Calculations on NaGeO₆I [P312, no. 149] (under biaxial strain of -3% in the (0001) plane) with HSE yield a V/N of 12.1 A^3/atom. As measured, TaPt3 (Pmmn) has a volume of 15.39 Å³/atom (diffraction). With r²SCAN, we obtain for the Ta-Pt compound TaPt₃ [Pm-3m, no. 221] a V/N of 15.7 A^3/atom. Calculations on Ga₃BP₄ [R3m, no. 160] (+2% [0001] uniaxial strain) with GGA-PBEsol yield a V/N of 18.1 A^3/atom. With r²SCAN, we obtain for Cd₂Hg₂SeSTe₂ [Pm, no. 6] a V/N of 31.3 A^3/atom. With r²SCAN, we obtain for SrGeNb₂O₈ [C2/m, no. 12] (under biaxial strain of -1% in the (001) plane) a V/N of 14.8 A^3/atom. Calculations on YInCO [P6₃mc, no. 186] with HSE yield a V/N of 15.5 A^3/atom. Calculations on BiSbAlS4Br [Cm] with rVV10 yield a V/N of 24.2 A^3/atom. With PBEsol+D3, we obtain for Ba₂AgO₂F [R-3m, no. 166] a V/N of 21.9 A^3/atom. With rSCAN, we obtain for GaAl₂P₂Sb [I-4m2, no. 119] (-2.4% [001] uniaxial strain) a V/N of 22.9 A^3/atom. With PET-OMat-S+D3(BJ) (machine-learned potential), we obtain for In₂Al₃GaAs₄P₂ [Cm, no. 8] (P = 2 GPa) a V/N of 23.0 A^3/atom. With TM, we obtain for the W-Nb-Pd compound WNb₆Pd [I4/mmm, no. 139] a V/N of 17.2 A^3/atom. Calculations on the silver nickel aluminum oxide AgNi₂AlO₄ [I-42m, no. 121] with r²SCAN yield a V/N of 11.6 A^3/atom.